With DFT-LDA, we obtain for FeTiO3 (No. 167) (remark: not the ground state) a net spin moment of 0.76 μB per atom.

Calculations on Pt7Co (No. 225) ((001)-plane biaxial strain: +2%) with SevenNet-0 (machine-learned potential) yield a total energy per atom referenced to zero strain of 4.450 meV/atom and a mean in-plane stress (negative in compression) of 2.173 GPa.

With HSE06 hybrid DFT, we obtain for Au2Rh5Mn (No. 139) (remark: not the ground state) an electronic density of states near the Fermi level (within about 0.2 eV) of 0.646 states/eV per atom, a spin polarization near EF of 17.32 % and a max. atomic spin moment ms of 4.101 μB.

Calculations on ScVB2O6 (R-3) with r2SCAN meta-GGA yield an enthalpy of formation of -2.95 eV atom⁻¹.

With PET-MAD-S 1.6 (machine-learned potential), we obtain for CdZnMg4O6 (No. 5) (+2% [010] uniaxial strain) a volume of 10.2 Å³ per atom.

With SCAN, we obtain for Sn5CdTe6 (No. 12) (remark: doubtful: it includes the strain energy of another functional's geometry) an enthalpy of formation of -0.23 eV atom⁻¹.

With r²SCAN+D3(BJ), we obtain for ordered SnS0.8Se1.2 (No. 156) a volume of 24.9 Å³ per atom.

With r2SCAN meta-GGA, we obtain for CrMo5 (No. 12) a cell length a of 9.824 Å, a unit-cell parameter b of 3.112 Å, a cell length c of 6.215 Å, a calculated density of 9.794 g cm⁻³, a nearest-neighbor distance averaged over all atoms of 2.669 Å and a β angle of the conventional unit cell of 108.4 °.

With GGA-PBEsol, we obtain for Ir3Co4Rh (P4mm) a calculated density of 15.57 g cm⁻³, a nearest-neighbor distance averaged over all atoms of 2.522 Å, a cell length a of 2.633 Å, a cell length c of 14.08 Å and an average distance from the Rh site to its 12 nearest neighbors of 2.671 Å.

Calculations on RhMgSi2 (No. 11) with r²SCAN-L yield an electronic density of states near the Fermi level (within about 0.2 eV) of 0.335 states/eV per atom.

Calculations on CeSn (I41/amd) with BLYP yield a net spin moment of 0.31 μB per atom.

With PET-OMat-S (machine-learned potential), we obtain for MoNb3ZrN5 (No. 44) an enthalpy of formation of -0.98 eV atom⁻¹.

Calculations on GaPdY (No. 189) ((0001)-plane biaxial strain: -2.4%) with GGA-PBEsol yield a calculated band-gap energy of 0.00 eV.

With GGA-PBEsol, we obtain for SnPdMgLi (No. 93) a volume of 17.0 Å³ per atom. When SnPdMgLi (F-43m) is measured, the volume is 16.54 Å³/atom (diffraction).

Calculations on Hf7Zn2O16 (No. 148) with r2SCAN meta-GGA yield a volume of 11.7 Å³ per atom.

Calculations on ScOBr (No. 12) with rVV10 (remark: doubtful) yield a harmonic mean of the directional hole effective masses of 1.316 m_e.